First-principles data

SbSe2Tl (P21/m)
functional: r2SCAN+rVV10
average volume per atom: 28.1 Å3/atom
measured: SbSe2Tl (Cmmm): volume 28.21 Å³/atom (diffraction)

AlF7ScTl (Pm)
functional: r2SCAN+rVV10
average volume per atom: 13.7 Å3/atom

Cs12Cr5O16F7 (R3)
functional: r2SCAN+U
average volume per atom: 23.2 Å3/atom

Na2SnS3 (C2/m)
functional: PBE
average volume per atom: 21.9 Å3/atom

Cs3GdI6 (P-31c)
functional: PBE
average volume per atom: 63.0 Å3/atom

SrMgSi (P-62m)
functional: LAK
average volume per atom: 25.5 Å3/atom

LaO5SrTa (Cmc21)
functional: r2SCAN+rVV10
average volume per atom: 13.7 Å3/atom

Ge4Ho4InNi2 (C2/m)
functional: PBE
average volume per atom: 19.8 Å3/atom
measured: volume 19.50 Å³/atom (293 K, diffraction)

Ca2Ge2Si2Y (P-4m2)
functional: r2SCAN
average volume per atom: 22.1 Å3/atom

AsFe2NY (Cmcm)
functional: r2SCAN
average volume per atom: 14.1 Å3/atom

MgZrAu2Sn2 (I-42d)
functional: PBE
average volume per atom: 23.0 Å3/atom

cubic RuTe2
functional: optB86b-vdW
average volume per atom: 22.2 Å3/atom
measured: volume 21.75 Å³/atom (diffraction)

LaNiSn (Pnma)
functional: r2SCAN
average volume per atom: 22.4 Å3/atom

Ag6O8Sr (Pm-3)
functional: r2SCAN
average volume per atom: 13.8 Å3/atom

As2O6Sr (P-31m)
functional: PBE
average volume per atom: 12.9 Å3/atom

Hf3N8P2Zn (R-3m)
functional: r2SCAN
average volume per atom: 10.8 Å3/atom

BNTa (Cmcm)
functional: r2SCAN
average volume per atom: 9.2 Å3/atom

KCu2TaS4 (Ama2)
functional: r2SCAN
average volume per atom: 23.7 Å3/atom

Ba2O6SbTb (Fm-3m)
functional: HSE06
average volume per atom: 15.1 Å3/atom
measured: volume 15.09 Å³/atom (diffraction)

ClH2I3O (P21)
functional: PBE+D3
average volume per atom: 26.8 Å3/atom

CsCu4Sb2 (R-3m)
functional: r2SCAN+rVV10
average volume per atom: 22.0 Å3/atom

Y2ScAlO6 (P21/c)
functional: PBE
average volume per atom: 11.4 Å3/atom

Mn2Cu3Al (P63/mmc)
functional: r2SCAN
average volume per atom: 13.2 Å3/atom

BeHPO4·2H2O (P1)
functional: r2SCAN+rVV10
average volume per atom: 8.1 Å3/atom

AcLa3N2Te3 (Cm)
functional: r2SCANh
average volume per atom: 28.9 Å3/atom

Hf3Ni2Si4Ti (Cm)
functional: r2SCAN
average volume per atom: 15.0 Å3/atom

Br6CuGaRb2 (I4/m)
functional: r2SCAN+rVV10
average volume per atom: 27.9 Å3/atom

ScSbO4 (I-4m2)
functional: HSE06
average volume per atom: 13.2 Å3/atom

LiYS2 (Cm)
functional: r2SCAN
average volume per atom: 20.8 Å3/atom

Ag2CuPS4 (Pmn21)
functional: r2SCAN+rVV10
average volume per atom: 19.5 Å3/atom

KMnBr2Cl2 (R-3)
functional: PBE
average volume per atom: 30.8 Å3/atom

SrAu2ThO4 (C2/m)
functional: HSE06
average volume per atom: 19.2 Å3/atom